DFT (r2SCAN) gives Ti4SiC3 MAX phase an enthalpy of formation of -0.94 eV per atom. DFT (r2SCAN) gives Th5AlSi2 in I4/mcm a shear modulus of 34 GPa and a modulus of elasticity of 87 GPa. DFT (r2SCAN) gives tetragonal Ta2ReB2 in P4/mbm a volume per atom of 11.9 A^3/atom. r2SCAN+rVV10 predicts that the (100) orthorhombic ordered Mg0.5Cd0.5Sb2 surface in F222 has a γ_surf of 0.48 J/m2. DFT (r2SCAN) predicts that the (331) surface of cubic ThB12 (thorium dodecaboride) in Fm-3m has a γ_surf of 2.55 J/m2. DFT (r2SCAN) predicts that cubic KBaHfTaO6 in F-43m has a volume per atom of 13.7 A^3/atom. Experimentally, Sn0.25Ge0.75S (Pnma) has a smallest direct gap of 1.43 eV (nanostructure, diffuse reflectance) and a band gap of 1.4 eV (nanostructure, diffuse reflectance). HSEsol predicts that rhombohedral ordered Sn0.25Ge0.75S in R3 has a computed lowest direct bandgap of 1.99 eV, a computed Eg^SOC of 1.81 eV, a mass density of 4.21 g cm⁻³ and a ΔE vs. competing phases of 81 meV atom⁻¹. DFT (r2SCAN) predicts that hexagonal Li2Pd3 in P6_3/mmc has an enthalpy of formation of -0.33 eV per atom. DFT (r2SCAN) gives orthorhombic CuMgVO4(OH) in P2_12_12_1 a shear modulus of 51 GPa and a modulus of elasticity of 127 GPa. the Boltzmann equation for a metal (r2SCAN, scaled by Ziman's formula, with PBEsol's spin-orbit correction) predicts that cubic TaNbWMo in F-43m (spin-orbit: if heavy) has a ρph(77 K) from Ziman's formula (r2SCAN, with any SOC correction) of 0.69 μΩ cm. DFT (PBEsol) predicts that rhombohedral SbPo2Te2 in R-3m has a square-wire resistivity ρ (w = 8 nm, T = 300 K, SOC included) of 49.4 μΩ cm. derived from HSE06, and from the Bethe-Salpeter equation (on r2SCAN's bands, from G0W0's gap), with any spin-orbit correction predicts that triclinic KCa3GaAl2Ge3O14 in P1 has an E_opt (lowest bright exciton, with any SOC correction) of 5.86 eV.